PBEsol run on In2STe (#46) finished: volume = 28 Å3/atom
r²SCAN run on LiNb2O5 (#65) finished: volume = 12 Å3/atom
PBEsol run on O2PbSTi (#99) finished: volume = 16 Å3/atom
PET-OMAD-S (machine-learned potential) run on Ti2NBr (P-6m2) finished: volume = 13 Å3/atom
PET-OMat-S+D3(BJ) (machine-learned potential) run on Ge2HfO8Ti (#25), +2% [010] uniaxial strain finished: volume = 11 Å3/atom
LDA run on Al5InSb6 (#157), (0001) plane strained biaxially by -1% finished: volume = 29 Å3/atom
PBEsol run on N2TiZr (#65), (010) plane strained biaxially by -1% finished: volume = 10 Å3/atom
r²SCAN run on B2CLuNi2 (#139) finished: volume = 10 Å3/atom
PBE+D3(BJ) run on F2I2KY (#160) finished: volume = 27 Å3/atom
PBEsol run on Ni finished: volume = 10 Å3/atom; vs expt.: volume 10.94 Å³/atom (diffraction)
MACE-MPA-0 (machine-learned potential) run on orthorhombic MgSiN2 (Pna21), -1% biaxial strain in the (010) plane finished: volume = 11 Å3/atom
r²SCAN run on CaPd2As2 (I4/mmm) finished: volume = 19 Å3/atom
PBEsol run on As4GaSb3 (#156), P = 2 GPa finished: volume = 27 Å3/atom
r²SCAN run on C2VZr (#123) finished: volume = 11 Å3/atom
PBEsol run on Au3Cu3Sn5Sb (P3m1) finished: volume = 20 Å3/atom
PBEsol run on Ti4Cr2CN (P-3m1) finished: volume = 12 Å3/atom
MACE-MPA-0 (machine-learned potential) run on In2GaAlS6 (R3) finished: volume = 20 Å3/atom
PET-MAD-S 1.6 (machine-learned potential) run on O4TiZr (#51) finished: volume = 13 Å3/atom
r²SCAN run on Ag10Cu2Sn3Sb (Pm), -1.6% uniaxial strain along [010] finished: volume = 18 Å3/atom
MACE-MPA-0 (machine-learned potential) run on Ga2Ni3Sn2 (#8), -1% [100] uniaxial strain finished: volume = 16 Å3/atom
MACE-MPA-0 (machine-learned potential) run on LaO6Pb2Ta (#12) finished: volume = 16 Å3/atom
r2SCAN+rVV10 run on Mg3OSn (#221) finished: volume = 16 Å3/atom
PBE run on AlGaNP (#156), (0001) plane strained biaxially by +0.8% finished: volume = 16 Å3/atom
PBE+D3(BJ) run on Ga3InSSe3 (#156), (0001) plane strained biaxially by +1.6% finished: volume = 25 Å3/atom